{"formula": "B2NP", "sg": "No. 187", "xc": "rev-vdW-DF2", "remark": "without LO-TO splitting", "highest-frequency Γ mode without LO–TO splitting [cm^-1]": 1340}
{"formula": "cubic indium monophosphide", "sg": "No. 216", "case": "-1.2% biaxial strain in the (001) plane", "lab value": "unstrained InP (zinc blende (B3), F-43m): highest zone-centre phonon 306.9 cm⁻¹ (confocal micro-Raman)", "xc": "Vashishta (force field)", "remark": "without LO-TO splitting", "highest-frequency Γ mode without LO–TO splitting [cm^-1]": 329}
{"formula": "Ni3Ga", "sg": "No. 221", "xc": "DFT-PBE", "remark": "without LO-TO splitting", "highest-frequency Γ mode without LO–TO splitting [cm^-1]": 268}
{"formula": "LaAu2Si2", "sg": "No. 139", "xc": "DFT-PBE", "remark": "without LO-TO splitting", "highest-frequency Γ mode without LO–TO splitting [cm^-1]": 408}
{"formula": "wurtzite AlN", "sg": "P63mc", "case": "+2.4% biaxial strain in the (11-20) plane", "lab value": "AlN (F-43m): highest zone-centre phonon 646 cm⁻¹ (film, infrared spectroscopic ellipsometry)", "xc": "PET-OMat-S (machine-learned potential)", "remark": "without LO-TO splitting", "highest-frequency Γ mode without LO–TO splitting [cm^-1]": 678}
{"formula": "LaFeAl2O6", "sg": "R32", "xc": "PET-OMat-S (machine-learned potential)", "remark": "not the ground state; without LO-TO splitting", "highest-frequency Γ mode without LO–TO splitting [cm^-1]": 737}
{"formula": "hcp palladium", "sg": "No. 194", "xc": "GFN1-xTB (tight binding)", "remark": "without LO-TO splitting", "highest-frequency Γ mode without LO–TO splitting [cm^-1]": 182}
{"formula": "Sc2AlN3", "sg": "No. 139", "case": "-2.4% biaxial strain in the (110) plane", "xc": "PET-OMat-S+D3(BJ) (machine-learned potential)", "remark": "without LO-TO splitting", "highest-frequency Γ mode without LO–TO splitting [cm^-1]": 779}
{"formula": "R8 germanium", "lab value": "Ge (diamond type, Fd-3m): highest zone-centre phonon 301 cm⁻¹ (Raman scattering)", "xc": "DFT-PBEsol", "remark": "without LO-TO splitting", "highest-frequency Γ mode without LO–TO splitting [cm^-1]": 270}
{"formula": "delta-titanium(III) nitride", "xc": "DFT (r2SCAN)", "remark": "without LO-TO splitting", "highest-frequency Γ mode without LO–TO splitting [cm^-1]": 525}
{"formula": "Fe2Co3Pd3", "sg": "No. 99", "xc": "PET-OMat-S (machine-learned potential)", "remark": "without LO-TO splitting", "highest-frequency Γ mode without LO–TO splitting [cm^-1]": 242}
{"formula": "CsMgF3", "sg": "Pm-3m", "xc": "DFT-PBEsol", "remark": "without LO-TO splitting", "highest-frequency Γ mode without LO–TO splitting [cm^-1]": 305}
{"formula": "Cd3Se2Te", "sg": "Cmc21", "case": "-1.2% uniaxial strain along [100]", "xc": "DFT-PBEsol", "remark": "without LO-TO splitting", "highest-frequency Γ mode without LO–TO splitting [cm^-1]": 188}
{"formula": "hcp metallic silver", "xc": "GFN1-xTB (tight binding)", "remark": "without LO-TO splitting", "highest-frequency Γ mode without LO–TO splitting [cm^-1]": 163}
{"formula": "Ge2SSe", "case": "sheet, +2% biaxial strain in its plane", "xc": "DFT (LDA)", "remark": "without LO-TO splitting", "highest-frequency Γ mode without LO–TO splitting [cm^-1]": 318}
{"formula": "CsRbGeI6", "sg": "No. 216", "case": "on the lattice of CsRbSnI6", "xc": "DFT-PBEsol", "remark": "without LO-TO splitting", "highest-frequency Γ mode without LO–TO splitting [cm^-1]": 167}
{"formula": "NaLi2CuHfSe4", "sg": "No. 111", "xc": "PET-OMat-S (machine-learned potential)", "remark": "without LO-TO splitting", "highest-frequency Γ mode without LO–TO splitting [cm^-1]": 355}
{"formula": "WGeNi", "sg": "I4mm", "xc": "SevenNet-l3i5 (machine-learned potential)", "remark": "without LO-TO splitting", "highest-frequency Γ mode without LO–TO splitting [cm^-1]": 250}
{"formula": "NbRu", "sg": "No. 187", "case": "on the lattice of MoRu", "xc": "DFT-PBEsol", "remark": "without LO-TO splitting", "highest-frequency Γ mode without LO–TO splitting [cm^-1]": 242}
{"formula": "HfSSe", "sg": "No. 10", "case": "+2.25% biaxial strain in the (100) plane, other dimensions held", "xc": "PET-OMat-S+D3(BJ) (machine-learned potential)", "remark": "without LO-TO splitting", "highest-frequency Γ mode without LO–TO splitting [cm^-1]": 304}
{"formula": "yttrium oxyselenide", "sg": "No. 164", "case": "-2% uniaxial strain along [0001]", "xc": "DFT-PBE", "remark": "without LO-TO splitting", "highest-frequency Γ mode without LO–TO splitting [cm^-1]": 453}
{"formula": "CoNiAs2", "sg": "No. 164", "case": "-2.4% uniaxial strain along [11-20], other dimensions held", "xc": "PET-MAD-S 1.6 (machine-learned potential)", "remark": "without LO-TO splitting", "highest-frequency Γ mode without LO–TO splitting [cm^-1]": 317}
{"formula": "double perovskite strontium gallium tantalate", "sg": "No. 225", "case": "+3% biaxial strain in the (110) plane", "xc": "PET-OMat-S (machine-learned potential)", "remark": "without LO-TO splitting", "highest-frequency Γ mode without LO–TO splitting [cm^-1]": 792}
{"formula": "Ga4AsPSb2", "sg": "No. 6", "xc": "DFT-PBE", "remark": "without LO-TO splitting", "highest-frequency Γ mode without LO–TO splitting [cm^-1]": 324}